Computed values

Task: estimate the PBEsol result for Pt6SiGe3 [C2/m].
Answer: theoretical VBM–CBM gap 0.00 eV

Task: estimate the PBE result for vanadium replacing Nb (site 2 of 2) in ordered Ta₀.₂₅Nb₀.₇₅N [P-6m2] (1 in every 12 substituted).
Answer: N(E) within ~0.4 eV of EF 0.120 states/eV per atom

Task: estimate the PBEsol+D3(BJ)-ATM result for Zn3HgTe4 [P-43m].
Answer: bulk modulus B0 53 GPa

Task: estimate the PBEsol result for a (010)-oriented surface of Nb₃V₂N₅ [Amm2] (21.4 Å thick film).
Answer: work function Φ 4.03 eV

Q: What does MACE-MPA-0 (machine-learned potential) give for CaCdZn₂O₄ [Amm2]?
A: The volume is 15.4 Å³ per atom.

Task: estimate the PBE result for a (11-20)-oriented surface of MgSnSSe [R3m] (5.9 Å thick film).
Answer: valence band maximum below the vacuum level 5.00 eV

Task: estimate the HSEsol result for a (110)-oriented surface of HP3-silicon disulfide (9.7 Å thick film).
Answer: conduction band minimum below the vacuum level 4.04 eV

Q: What does rev-vdW-DF2 give for PbGe₃STe₂Se [Pm]?
A: The electron effective mass m* is 0.27 m0.

Q: What does PBE give for a (010)-oriented surface of LaSeBr [Pnma] (9.0 Å thick film)?
A: The conduction band minimum below the vacuum level is 4.25 eV.

Task: estimate the PBE result for the point defect N_C (next to 3 Cr and 3 Mo) in TaCrMoC₃ [P3m1] (doped at 1 in 12, biaxially strained by +1% in the (0001) plane).
Answer: lattice parameter a 3.124 angstrom, lattice parameter c 7.323 angstrom, avg. dopant–NN distance (6 neighbors) 2.226 angstrom and change in cell volume per atom 0.590 %

Task: estimate the PBE result for the (11-20) surface of AgAlTe2 [P3m1] (8.8 Å film).
Answer: theoretical lowest direct bandgap 1.348 eV
In experiments on bulk AgAlTe2 (I-42d), the band gap is 2.3 eV.

Task: estimate the PBE result for a (110)-oriented surface of rock-salt silver chloride (3.8 Å thick film).
Answer: valence band maximum below the vacuum level 6.02 eV
Experiment gives AgCl (Fm-3m) an ionisation energy of 6 eV (photoemission threshold).

Task: estimate the PBE result for Ti substituting for Sc in YScInN3 [I4mm] (1 in 5).
Answer: lattice parameter a 3.328 angstrom, lattice parameter c 14.22 angstrom, avg. dopant–NN distance (6 neighbors) 2.234 angstrom and change in cell volume per atom -0.654 %

Q: What does PBE give for a (010)-oriented surface of M'-yttrium tantalate [P2/c] (5.5 Å thick film)?
A: The specific surface energy is 0.53 J/m².

Q: What does r²SCAN give for the point defect Ga_Mg in chalcopyrite MgSnAs₂ (1 in every 8 substituted)?
A: The lattice parameter a is 6.123 angstrom, the lattice parameter c is 11.77 angstrom, the avg. dopant–NN distance (4 neighbors) is 2.497 angstrom and the change in cell volume per atom is -0.233 %.

Task: estimate the HSE06@PBE result for a (11-20)-oriented surface of ordered PbS₀.₅Se₀.₅ [R-3m] (8.6 Å thick film).
Answer: valence band maximum below the vacuum level 5.14 eV

Task: estimate the PBEsol result for a (110)-oriented surface of LiNO₂ [Imm2] (13.9 Å thick film).
Answer: conduction band minimum below the vacuum level 4.23 eV

Q: What does PBEsol give for Mo substituting for Ta in TaNb3C4 [Pmm2] (1 in 4)?
A: The lattice parameter a is 3.119 angstrom, the b lattice parameter is 10.63 angstrom, the lattice parameter c is 5.402 angstrom, the avg. dopant–NN distance (6 neighbors) is 2.228 angstrom and the change in cell volume per atom is -0.499 %.

Task: estimate the PBEsol result for the point defect Cd_Al in CsCl-type ruthenium aluminide (1 in every 16 substituted).
Answer: N(E) within ~0.4 eV of EF 0.807 states/eV per atom

Task: estimate the PBEsol result for the point defect Mg_Bi in a sheet of BiSbSeTe₂ (1 in every 4 substituted) (remark: doubtful).
Answer: work function Φ 5.24 eV

Task: estimate the PBE+D3(BJ) result for a sheet of GeAsSe [Pnna] (2 layers).
Answer: cleaving energy 0.38 J/m²

Task: estimate the LDA result for ordered Mg₀.₅Cd₀.₅O [P-4m2] (remark: doubtful: it includes the strain energy of another functional's geometry).
Answer: alloy formation enthalpy from the F-43m parent compounds CdO and MgO -1.937 meV/atom

Task: estimate the optB88-vdW result for Cl substituting for C (site 1 of 4) in Ti3Ta2Nb3C4 [P3m1] (25% Cl) (remark: doubtful: the average over energy may be far from the value at the Fermi level itself, and can even change the other way).
Answer: N(E) within ~0.4 eV of EF 0.746 states/eV per atom

Q: What does r²SCAN give for the point defect Ga_Al in RuCuAl₂ [P4/mmm] (1 in every 16 substituted) (remark: doubtful: it includes the strain energy of another functional's geometry)?
A: The ΔE_sub is 0.69 eV.